DFT results

At the HISS level, SnPb<sub>2</sub>MgS<sub>4</sub> (space group P2/m) (uniaxial strain ∥ [100]: +2.4%) shows a volume of 24 Å³ per atom.
According to revTPSS, OsLuSi<sub>3</sub> (space group I4mm) (in the LaOsSi<sub>3</sub> lattice) has a density of states within about 0.2 eV of the Fermi level of 0.361 states/eV per atom.
According to HSE06, Si<sub>3</sub>Sb<sub>4</sub> (space group Fd-3m) has a computed band gap of 0.0 eV.
At the r2SCAN level, EuLaPo<sub>2</sub> (space group P4/mmm) shows a volume of 37 Å³ per atom.
At the SevenNet-l3i5 (machine-learned potential) level, CuZrTi<sub>4</sub> (space group P4/mmm) (remark: doubtful: it relaxed to a cell whose proportions differ from the given one's by over 8%; without LO-TO splitting) shows a highest zone-center phonon of 205 cm⁻¹.
At the HISS+SOC level, WMo<sub>3</sub>O<sub>12</sub> (space group P1) (under biaxial strain of -3% in the (001) plane) shows a computed smallest direct gap of 3.630 eV, an energy relative to the unstrained cell of 5.827 meV/atom and a mean in-plane stress, positive in tension of -2.629 GPa.
According to GW (G0W0@HSE06), K2Mg2PSb (space group P4mm) has a computed smallest direct gap of 2.455 eV.
According to HSE06, Ba2IrO4 (space group I4/mmm) (+1.2% shear strain between [100] and [001]) (remark: without LO-TO splitting) has a highest zone-center phonon of 585 cm⁻¹.
According to HSE06, Sr<sub>4</sub>TeSe<sub>3</sub> (space group R-3m) (in the Ba<sub>4</sub>TeSe<sub>3</sub> lattice) has a computed smallest direct gap of 2.670 eV.
At the r2SCAN level, PdPt (space group P-6m2) shows a volume of 15 Å³ per atom.
At the r2SCAN level, AuLa<sub>5</sub>S<sub>8</sub> (space group I-4) shows a volume of 24 Å³ per atom.
At the PET-OMAD-S (machine-learned potential) level, V<sub>2</sub>Ag<sub>2</sub>MgBaO<sub>8</sub> (space group P-3) (uniaxial strain ∥ [1-100]: +1.5%) (remark: without LO-TO splitting) shows a highest zone-center phonon of 857 cm⁻¹.
At the rVV10 level, arsenic(II) sulfide (space group C2/m) shows a density of states within about 0.4 eV of the Fermi level of 0.128 states/eV per atom.
At the PBEsol+DMFT level, NiAlF<sub>6</sub> (space group R-3) shows a largest lasting moment of a d shell in the paramagnet of 2.819 μB and a largest instantaneous moment of a d shell of 2.847 μB.
At the MACE-MPA-0 (machine-learned potential) level, HfBaSe<sub>3</sub> (space group R-3c) shows a formation energy of -1.6 eV per atom.
At the r2SCAN level, Sc2InYN4 (space group Cm) shows a hole mass (harmonic mean over directions) of 0.663 m_e.
At the PBEsol level, PtMgSrGe<sub>2</sub> (space group I-4m2) shows an elastic constant C33 of 152.2 GPa, an elastic constant C44 of 53.37 GPa, a Drude plasma energy (mean over directions) of 4.210 eV, a Drude plasma energy (in the basal plane) of 4.397 eV, a Drude plasma energy (along c) of 3.806 eV and a resistivity times mean free path, ρλ (mean over directions) of 19.10 10⁻¹⁶ Ω m².
At the PBEsol level, InGa3S2Se4 (space group P1) (remark: doubtful) shows a hole mass (harmonic mean over directions) of 1.091 m_e.
At the rev-vdW-DF2 level, GaRhF6 (space group R-3) shows a formation energy of -2.0 eV per atom.
According to PBEsol, GaInPAs (space group Pmm2) (remark: without LO-TO splitting) has a highest zone-center phonon of 318 cm⁻¹.
Measurements on unstrained SnO2 (P42/mnm) find a volume of 11.91 Å³/atom (diffraction). According to PET-OMAD-S (machine-learned potential), cassiterite (tin(IV) oxide) (uniaxial strain ∥ [001]: +1.2%) has a volume of 12 Å³ per atom.
At the rVV10 level, Ta2Se (space group P4/nmm) (+3% biaxial strain in the (001) plane) shows a density of states within about 0.2 eV of the Fermi level of 0.589 states/eV per atom, an energy relative to the unstrained cell of 31.00 meV/atom and a mean in-plane stress, positive in tension of 8.399 GPa.
At the HSE06 level, CdMg<sub>3</sub>STe<sub>3</sub> (space group R3m) shows an elastic Debye temperature of 206.0 K.
At the r2SCAN level, InTlRb<sub>2</sub>Br<sub>4</sub> (space group P2/m) (remark: doubtful) shows a hole mass (harmonic mean over directions) of 2.358 m_e.